Within GGA-PBEsol, Co3Au3Sn2 (P-6m2) (+1.5% biaxial strain in the (0001) plane) is found to have a volume of 16 Å³/atom.
Na3OI (Pm-3m) (-1.2% biaxial strain in the (001) plane) was studied in GGA-PBE (remark: without LO-TO splitting), where its highest zone-center phonon equals 319 cm-1.
Within PET-OMAD-S (machine-learned potential), TaWO4 (Cmmm) is found to have a volume of 11 Å³/atom.
Within CHGNet 0.3.0+D3(BJ) (machine-learned potential), CdI2-type MgI2 (#164) (+2.4% biaxial strain in the (0001) plane, other dimensions held) (remark: without LO-TO splitting) is found to have a highest zone-center phonon of 121 cm-1.
ZrSeTe (P3m1) (on the lattice of PtSeTe) was studied in LDA (VWN) (remark: doubtful: the average over energy may be far from the value at the Fermi level itself, and can even change the other way), where its density of states within about 0.2 eV of the Fermi level equals 0.345 states/eV per atom.
Experimentally, unstrained ZrTiO4 (zirconium titanate, Zr/Ti disordered, Pbcn) has a highest zone-centre phonon of 790 cm⁻¹ (powder, Raman spectroscopy). ZrTiO4 (I-4m2) (-2% biaxial strain in the (001) plane) was studied in GGA-PBEsol (remark: without LO-TO splitting), where its highest zone-center phonon equals 696 cm-1.
Within r²SCAN, hexagonal Ru3Ge2 (#187) is found to have a formation energy of 0.1 eV/atom.
hexagonal Zn4Bi3Sb (#187) was studied in GGA-PBEsol, where its density equals 8.973 g/cm³, its mean distance to the nearest neighbour equals 2.754 Å, its lattice constant a equals 4.541 Å, its lattice constant c equals 10.47 Å and its mean distance from the Zn site to its 8 nearest neighbours equals 2.852 Å.
hexagonal Re3N2S3 (#189) was studied in GGA-PBEsol, where its density of states within about 0.2 eV of the Fermi level equals 0.638 states/eV per atom.
Within GGA-PBEsol, tetragonal TiTaNb2N4 (#123) (at 4.5 GPa) is found to have a change in volume of -1.314 %.
TaCu (C2/m) was studied in PET-OMat-S (machine-learned potential), where its volume equals 15 Å³/atom.
orthorhombic LiFeNbO4 (#74) was studied in vdW-DF-C09, where its magnetic moment equals 0.6 μB/atom.
Within SevenNet-0 (machine-learned potential), tetragonal MgAg2SiS4 (#82) (+1.5% biaxial strain in the (001) plane) is found to have a volume of 22 Å³/atom.
chalcopyrite BeSiN2 (#122) (+2.4% uniaxial strain along [001], other dimensions held) was studied in GGA-PBE, where its static dielectric constant equals 9.
Within GGA-PBE, rhombohedral B2NSb (#160) is found to have a volume of 12 Å³/atom.
Within MACE-MPA-0 (machine-learned potential), orthorhombic CrMnO4 (#65) (+1.6% uniaxial strain along [001]) is found to have an energy relative to the unstrained cell of 2.717 meV/atom and a uniaxial stress, positive in tension of 5.486 GPa.
In the lab, unstrained AlN (wurtzite, P63mc) shows a band gap of 6.2 eV (298 K). Within PBE0, w-AlN (on the lattice of GaN) is found to have a calculated band gap of 5.2 eV.
Within GGA-PBEsol, rhombohedral MoCoAl10 (#148) (+0.8% biaxial strain in the (0001) plane) is found to have a calculated band gap of 0.0 eV.
orthorhombic PdPt2Ni (#47) was studied in optB88-vdW, where its volume equals 15 Å³/atom.
Within GGA-PBE, hexagonal Cr2Ni12P7 (#174) is found to have a lattice constant a of 9.033 Å and a lattice constant c of 3.418 Å.
Within GGA-PBE, an isolated sheet of MoSSe (+1.2% uniaxial strain along a shortest lattice vector) is found to have an energy relative to the unstrained cell of 1.362 meV/atom and a uniaxial stress, positive in tension of 1.289 N/m.
An isolated sheet of GeGa2Se4 was studied in GGA-PBEsol, where its density of states within about 0.2 eV of the Fermi level equals 0.187 states/eV per atom.
orthorhombic PtRh2Ni3Al6 (#25) was studied in AM05, where its formation energy equals -0.8 eV/atom.
monoclinic Cd6ZnS7 (#8) (+3.38% shear strain between [100] and [010]) was studied in Stillinger-Weber (force field), where its energy relative to the unstrained cell equals 3.592 meV/atom and its shear stress equals 1.419 GPa.